{"formula": "IrGe2", "sg": "C2/m", "xc": "r²SCAN", "a-axis length [angstrom]": 5.839, "lattice constant b [angstrom]": 11.52, "c-axis length [angstrom]": 5.856}
{"formula": "NiSn", "sg": "P63/mmc", "case": "(10-10) surface, 13.6 Å film", "xc": "GGA-PBEsol", "E_surf [J/m2]": 1.33}
{"formula": "CuPt4La2Si3", "sg": "C222", "case": "neutral La vacancy, vs. pure elements, 40 atoms/cell", "xc": "r²SCAN", "remark": "doubtful", "formation energy [eV]": 4.93}
{"formula": "Ti2SiWC4", "sg": "Cm", "xc": "GGA-PBEsol", "volume per atom [A^3/atom]": 12.2}
{"formula": "Ta2PtSe6", "case": "neutral Se vacancy (site 1 of 3) in a sheet, vs. pure elements, 27 atoms/cell", "xc": "PET-OMat-S (machine-learned potential)", "formation energy [eV]": 2.41}
{"formula": "Al5NiPd4", "sg": "P4/mmm", "xc": "r²SCAN", "theoretical E_gap [eV]": 0.00}
{"formula": "RhMgSi2", "sg": "Cmcm", "case": "(010) surface plane, slab thickness = 13.4 Å", "xc": "r2SCAN+D3(BJ)-ATM", "average DOS within approximately ±0.2 eV of the Fermi level [states/eV per atom]": 0.253}
{"formula": "Ga5InP6", "sg": "Pmm2", "xc": "GGA-PBEsol", "formation energy per atom [eV per atom]": -0.36}
{"formula": "vacancy-ordered double perovskite SnRb2Cl6", "case": "Sr substitutional on Rb, 1 in every 8 substituted", "measured": "undoped SnRb2Cl6 (Fm-3m): optical gap = 4.42 eV (powder, diffuse reflectance)", "xc": "PBEsol+D3(BJ)", "remark": "doubtful: the moment doesn't fit the electron count, so bands are partly filled on this k-mesh", "theoretical widest band gap in the vicinity of the Fermi level [eV]": 2.448, "theoretical E_LUMO − E_HOMO [eV]": 0.000}
{"formula": "VNb2TaN4", "sg": "P-6m2", "case": "(11-20) surface plane, slab thickness = 5.8 Å", "xc": "GGA-PBEsol", "mean nearest-neighbor separation [angstrom]": 2.038, "film thickness measured between the outermost atomic centers [angstrom]": 4.224, "minimum interatomic distance [angstrom]": 1.906}
{"formula": "TcSrO3", "sg": "C2/m", "case": "(110) surface plane, slab thickness = 10.4 Å", "xc": "GGA-PBEsol", "electron affinity χ [eV]": 3.19}
{"formula": "Pt3Nb", "case": "film with its surfaces parallel to the (100) planes, approximately 9 Å thick, with Au on the outermost Pt sites", "xc": "GGA-PBEsol", "mean nearest-neighbor separation [angstrom]": 2.708, "thickness t measured between outermost atomic centres [angstrom]": 7.281, "nearest-neighbour separation between a substitutional atom and the host film [angstrom]": 2.779}
{"formula": "FeVF6", "sg": "R-3", "case": "Mn substitutional on Fe, 1 in every 4 substituted", "xc": "GGA-PBEsol", "remark": "doubtful: the moment doesn't fit the electron count, so bands are partly filled on this k-mesh", "average DOS within approximately ±0.4 eV of the Fermi level [states/eV per atom]": 0.565, "spin polarisation near the Fermi level [%]": -82.33, "net spin magnetic moment per cell [μ_B]": 12.89, "largest atomic spin magnetic moment [μ_B]": 4.170}
{"formula": "GeBiTe3", "sg": "P21/m", "case": "2D sheet, 1-layer-thick film", "xc": "r2SCAN+rVV10", "mean nearest-neighbor separation [angstrom]": 2.849, "thickness t measured between outermost atomic centres [angstrom]": 7.620, "a-axis length [angstrom]": 4.062, "lattice constant b [angstrom]": 7.305}
{"formula": "Sn2Pd4Ca3", "sg": "C2/m", "xc": "r²SCAN", "minimum interatomic distance [angstrom]": 2.672}
{"formula": "Y3La5S8", "sg": "R-3m", "case": "Sr substitutional on La (site 1 of 3), 1 in every 10 substituted", "xc": "r²SCAN", "a-axis length [angstrom]": 8.089, "c-axis length [angstrom]": 20.20, "average distance from the dopant site to its 6 nearest neighbors [angstrom]": 2.876, "atomic volume change ΔΩ/Ω_0 [%]": 0.153}
{"formula": "Pt3CaSi", "sg": "I4mm", "case": "(100) surface plane, slab thickness = 6.0 Å", "xc": "r²SCAN", "average DOS within approximately ±0.2 eV of the Fermi level [states/eV per atom]": 0.307}
{"formula": "HfZrN2", "sg": "C2/m", "case": "(010) surface, 7.9 Å film", "xc": "r2SCAN+rVV10", "electron work function [eV]": 4.12}
{"formula": "Ag4Mg2Sr", "sg": "I4/mmm", "xc": "r²SCAN", "average DOS within approximately ±0.4 eV of the Fermi level [states/eV per atom]": 0.349}
{"formula": "FeNiSb6", "sg": "C2/m", "case": "neutral Sb interstitial, 32-atom cell, from the pure elements", "xc": "r²SCAN", "formation energy [eV]": 1.81}
{"formula": "Pd2Se3", "sg": "R-3c", "xc": "HSE", "theoretical E_gap [eV]": 0.00}
{"formula": "Nb2ZrC2", "sg": "Immm", "case": "(100) surface plane, slab thickness = 6.4 Å", "xc": "HSEsol", "remark": "doubtful: it includes the strain energy of another functional's geometry", "E_surf [J/m2]": 3.53}
{"formula": "BiAuTe", "sg": "P213", "xc": "HSE", "theoretical E_gap [eV]": 0.00}
{"formula": "Ga2Ru2Sc", "sg": "P4/mbm", "case": "Ge substitutional on Ga, 1 in every 12 substituted", "xc": "r²SCAN", "substitution energy E_sub [eV]": 0.17}
{"formula": "RhZn2Al6", "sg": "P31m", "xc": "HSE", "average DOS within approximately ±0.4 eV of the Fermi level [states/eV per atom]": 0.287}
{"formula": "Pd3V4Ti2", "sg": "Fmm2", "xc": "MACE-MPA-0 (machine-learned potential)", "volume per atom [A^3/atom]": 14.9}
{"formula": "SrAgBiSe3", "sg": "P21/m", "case": "(010) surface, 10.4 Å film", "xc": "r2SCAN+D3(BJ)", "electron affinity χ [eV]": 3.90}
{"formula": "In2Sc3Mg", "sg": "P4/mmm", "xc": "HSE", "theoretical E_gap [eV]": 0.00}
{"formula": "α-VSr2O4", "sg": "I4/mmm", "case": "K substitutional on vanadium, 1 in every 5 substituted", "xc": "GGA-PBEsol", "average DOS within approximately ±0.4 eV of the Fermi level [states/eV per atom]": 0.205, "net spin magnetic moment per cell [μ_B]": 0.000, "largest atomic spin magnetic moment [μ_B]": 0.000}
{"formula": "AlYLaMg", "sg": "F-43m", "case": "(110) surface plane, slab thickness = 10.6 Å", "xc": "GGA-PBEsol", "theoretical E_gap [eV]": 0.00}
{"formula": "GaMnCa2O5", "sg": "Cm", "case": "P substitutional on O (next to 1 Ga), 1 in every 20 substituted", "xc": "r2SCAN+rVV10", "average DOS within approximately ±0.4 eV of the Fermi level [states/eV per atom]": 0.073, "spin polarisation near the Fermi level [%]": 97.91, "net spin magnetic moment per cell [μ_B]": 15, "largest atomic spin magnetic moment [μ_B]": 3.523}
{"formula": "GaNbO4", "sg": "C2/m", "case": "Se substituting for O (site 1 of 4), 1 in 24", "xc": "r2SCAN0", "theoretical widest band gap in the vicinity of the Fermi level [eV]": 4.123, "theoretical E_LUMO − E_HOMO [eV]": 4.123}